DFT results

At the HSE06+D3(BJ) level, C3H3IN2O3 (P2_1/m) shows a computed minimum direct energy gap of 3.974 eV.
At the TASK level, AlRbP (C2/m) (under uniaxial strain of -0.8% in the [010] direction) shows a computed minimum direct energy gap of 2.007 eV.
According to PBE0, GeSe2 (P2_1/c) (lattice parameters set to SiSe2 values) has a computed minimum direct energy gap of 3.308 eV.
When unstrained SiO2 (P42/mnm) is measured, the optical gap is 8.75 eV (single crystal, 290 K, optical absorption threshold). At the DD-RSH-CAM level, coesite (SiO2) (C2/c) (-2.4% uniaxial strain along [001], other dimensions held) (remark: doubtful: a label or description may not fit the structure that was computed) shows a computed minimum direct energy gap of 10.75 eV.
At the rev-vdW-DF2 level, NiN4H6O4 (C2/m) shows a computed minimum direct energy gap of 1.805 eV.
At the HSE06 level, Zn5CdGeO8 (Immm) shows a computed minimum direct energy gap of 2.350 eV and an optical transition energy (median) of 10.57 eV.
Experiment gives SnZnO3 (R-3) an optical gap of 3.7 eV (at an unstated temperature, by optical absorption). According to HSE06, SnZnO3 (I4/mcm) has a computed minimum direct energy gap of 2.229 eV.
At the PBEsol level, Mg3BN3 (P4/mmm) shows a computed minimum direct energy gap of 0.367 eV.
At the HSE06+D3(BJ) level, C10H20MgO12 (P-1) (at 1.5 GPa) shows a computed minimum direct energy gap of 4.197 eV and a directionally averaged hole effective mass (harmonic mean) of 3.554 m_0.
As measured, unstrained KBr (Fm-3m) has a band gap of 7.4 eV. At the evGW0@r2SCAN level, rock salt KBr (uniaxial [111] strain of +3%, laterally clamped) shows a computed minimum direct energy gap of 7.653 eV.
In experiments on unstrained Bi2O3 (β, tetragonal, P-421c), the band gap is 2.58 eV. At the WC level, ε-Bi2O3 (uniaxial [100] strain of +2%, laterally clamped) shows a computed minimum direct energy gap of 2.235 eV.
According to HSE06+D3(BJ), C4H12F4O2Se2Sn2 (P-1) (at 4 GPa) has a computed minimum direct energy gap of 4.737 eV.
At the HSE06 level, CuSiPS (R3m) shows a computed minimum direct energy gap of 1.867 eV and an optical transition energy (median) of 5.819 eV.
According to HSE06, TiAl2BaO6 (R-3) (lattice parameters set to BaAl2HfO6 values) has a computed minimum direct energy gap of 4.782 eV and an optical transition energy (median) of 10.15 eV.
According to r2SCAN+D3(BJ), Al8PAs5Sb2 (R3m) (+1% biaxial strain in the (11-20) plane) has a computed minimum direct energy gap of 1.042 eV.
At the HSE06 level, ZnHg2CdTe4 (I-4) shows a computed minimum direct energy gap of 0.814 eV.
According to CAM-B3LYP, FeC4O4 (Ibam) (on the lattice of RuC4O4) has a computed minimum direct energy gap of 5.551 eV.
According to B3LYP, Cu2SiSe3 (Cc) (+1.5% (010) biaxial strain) has a computed minimum direct energy gap of 1.622 eV.
At the HSE06 level, Bi2Ba4S (I4/mmm) shows a computed minimum direct energy gap of 0.977 eV.
Experiment gives unstrained V2ZnO6 (C2/m) a smallest direct gap of 2.6 eV (powder, diffuse reflectance). According to r2SCAN0, brannerite-type V2ZnO6 (C2/m) (+3% biaxial (010) strain at constant perpendicular cell length) has a computed minimum direct energy gap of 4.785 eV.
At the HSE06+D3(BJ) level, C7H5Br2NO2 (P-1) (-2% uniaxial strain along [001]) shows a computed minimum direct energy gap of 3.746 eV and a directionally averaged hole effective mass (harmonic mean) of 2.532 m_0.
Experiment gives Cu2GeSe3 (Cc) a band gap of 0.81 eV (300 K, optical absorption edge). According to r²SCAN, Cu2GeSe3 (Cc) (remark: doubtful: the gap is so narrow that the bands may be crossed or inverted) has a computed minimum direct energy gap of 0.121 eV.
According to B1WC, InSeO3H (P-1) (on the lattice of InSeO3F) has a computed minimum direct energy gap of 3.731 eV.
According to evGW@r2SCAN, Sr3Sb2O8 (R-3m) (remark: doubtful: the differences between the cells may be largely numerical noise or rounding) has a computed minimum direct energy gap of 5.677 eV.